Computed values

- GeO2 (P6422): rigid-ion Morse (force field) average volume per atom 17.1 Å3/atom [expt.: GeO2 (P42/mnm): volume 9.23 Å³/atom (diffraction)]
- In3NPAs (P3m1), Se substituting for P, 1 in 4: PET-MAD-S 1.6 (machine-learned potential) substitution energy E_sub -0.53 eV
- TaVNb2O10 (P1): PBEsol+U (remark: doubtful) harmonic average of the effective mass of holes over crystal directions 2.022 m0
- MoCr2Si6 (C222), neutral Cr-on-Mo antisite, 36-atom cell, from the pure elements: DFT (PBEsol) (remark: doubtful: it includes the strain energy of another functional's geometry) formation energy E_f 0.40 eV